H4MnBi3NS6 (space group R3) was studied in HSE06, where its net moment equals 0.33 μB/atom.
Ga3AlTeSe3 (space group P3m1, no. 156) was studied in r2SCAN+D3(BJ), where its volume equals 26.0 Å³/atom.
In2S2Se (space group R-3m) (on the lattice of Sb2S2Se) was studied in rev-vdW-DF2, where its elastic constant C33 equals 10.82 GPa, its elastic constant C44 equals 9.14 GPa and its Poisson's ratio (Hill average) equals 0.185.
Within GGA-PBEsol, Li2CdSiS2Te2 (space group C2, no. 5) is found to have a transverse speed of sound in a polycrystal of 1.890 km/s and an elastic Debye temperature of 217.4 K.
CsZnP (space group P-6m2) was studied in GGA-PBEsol, where its bulk modulus equals 39 GPa.
Within Stillinger-Weber (force field), CdZn5SSe5 (space group P3m1, no. 156) is found to have an elastic constant C44 of 27.00 GPa, a Poisson's ratio (Hill average) of 0.296, a longitudinal speed of sound in a polycrystal of 4.498 km/s, a transverse speed of sound in a polycrystal of 2.421 km/s and an elastic Debye temperature of 282.5 K.
MgGeIn2O5 (space group P3m1) was studied in r²SCAN (remark: doubtful: it includes the strain energy of another functional's geometry), where its energy of formation equals -1.62 eV/atom.
Within GGA-PBEsol, NbRu5Ge4 (space group P4/mmm) is found to have a volume of 13.8 Å³/atom.
Within PBEsol+SOC, MnPt6Ni (space group P4/mmm, no. 123) is found to have a density of states within about 0.2 eV of the Fermi level of 1.230 states/eV per atom, a largest spin moment on one atom of 3.567 μB and a largest orbital moment on one atom, in size of 0.036 μB.
Zr4NiGaN2 (space group P-6m2) (-0.75% biaxial strain in the (0001) plane) was studied in MACE-MPA-0 (machine-learned potential), where its volume equals 15.4 Å³/atom.
Within HSE06, AgAuNiSn (space group P3m1) is found to have a volume of 17.7 Å³/atom.
Within MACE-MPA-0 (machine-learned potential), WOs3 (space group Pmmn, no. 59) is found to have an energy of formation of -0.05 eV/atom.
Within GGA-PBEsol, L12 Au3Cu (-2% biaxial strain in the (110) plane) (remark: doubtful) is found to have a density of states within about 0.2 eV of the Fermi level of 0.289 states/eV per atom and a mean Fermi velocity of 8.640 10⁵ m/s.
Within PET-OMAD-S (machine-learned potential), Ba2Na3Se2Te2 (space group I4/mmm, no. 139) (remark: without LO-TO splitting) is found to have a top optical phonon of 272 cm-1.
Within GGA-PBEsol, ZnNi5 (space group Cmmm, no. 65) (+3% uniaxial strain along [100]) is found to have a volume of 10.8 Å³/atom.
MgSiO3 (space group P21/c) (+3% biaxial strain in the (100) plane, other dimensions held) was studied in MACE-MPA-0 (machine-learned potential), where its energy relative to the unstrained cell equals 6.476 meV/atom and its mean in-plane stress, positive in tension equals 3.468 GPa.
Ir3NiCu2 (space group P4mm) was studied in BEEF-vdW, where its volume equals 13.4 Å³/atom.
NaSn2As2 (space group R-3m, no. 166) (+1.5% uniaxial strain along [1-100]) was studied in rev-vdW-DF2, where its calculated band gap equals 0.00 eV. When unstrained NaSn2As2 (R-3m) is measured, the band gap is 0 eV (a metal, no gap).
Within r²SCAN, Mo2Ni (space group I4/mcm, no. 140) (+0.8% biaxial strain in the (001) plane) is found to have a lattice constant a of 5.969 Å, a lattice constant c of 4.745 Å, a density of 9.845 g/cm³, a mean distance to the nearest neighbour of 2.494 Å, a shortest distance from Mo to its first shell of neighbours of 2.555 Å and a longest distance from Mo to its first shell of neighbours of 2.560 Å.
Ge3Si6C (space group R3m) (-1% biaxial strain in the (0001) plane) was studied in GGA-PBEsol, where its density of states within about 0.2 eV of the Fermi level equals 0.102 states/eV per atom, its energy relative to the unstrained cell equals 2.337 meV/atom and its mean in-plane stress, positive in tension equals -1.950 GPa.
Cd5ZnS4TeSe (space group Pm, no. 6) was studied in GGA-PBEsol, where its energy of formation equals -0.57 eV/atom.
Sc2TaVO8 (space group Amm2, no. 38) was studied in mBJ (remark: doubtful), where its mean electron mass equals 2.44 m_e.
Within SevenNet-0 (machine-learned potential), Mn2NiIn3 (space group P4/mmm, no. 123) (+2% biaxial strain in the (110) plane) is found to have an energy relative to the unstrained cell of 4.114 meV/atom and a mean in-plane stress, positive in tension of 1.842 GPa.
CsTlHg2Sb2 (space group P-3m1, no. 164) was studied in GGA-PBEsol, where its volume equals 34.4 Å³/atom.